DFT results

According to LDA, Co$_3$Nb$_2$Ta (No. 123) (ferromagnetic) (remark: doubtful: it includes the strain energy of another functional's geometry) has a formation energy of -0.05 eV/atom.
According to LDA, BrCs$_3$I$_2$ (No. 123) has a volume of 40.9 Å³/atom.
According to PW91, Ti4AlInN2 (P-6m2) has a density of states within about 0.2 eV of the Fermi level of 0.493 states/eV per atom.
At the PET-MAD-S 1.6 (machine-learned potential) level, Al$_8$Cu$_4$La (No. 139) shows a bulk modulus of 86 GPa.
At the r2SCAN level, HfO$_6$Pb$_2$Ti (No. 99) (biaxially strained by +0.75% in the (100) plane) shows a volume of 13.7 Å³/atom.
According to r2SCAN, H$_7$Na$_5$O$_{18}$Se$_4$ (No. 2) has a lattice constant a of 5.923 Å, a lattice constant b of 7.238 Å, a lattice constant c of 9.835 Å, a density of 3.042 g/cm³, a mean distance to the nearest neighbour of 1.504 Å and a shortest distance from Na to its first shell of neighbours of 2.265 Å. When H7Na5O18Se4 (P-1) is measured, a = 5.954 Å (diffraction, on the paper's own axes).
At the r2SCAN level, NaS$_2$V (No. 164) shows a largest spin moment on one atom of 1.762 μB.
According to PET-OMAD-S+D3(BJ) (machine-learned potential), AlSb (F-43m) has a volume of 28.2 Å³/atom. When AlSb (F-43m) is measured, the volume is 28.86 Å³/atom (diffraction).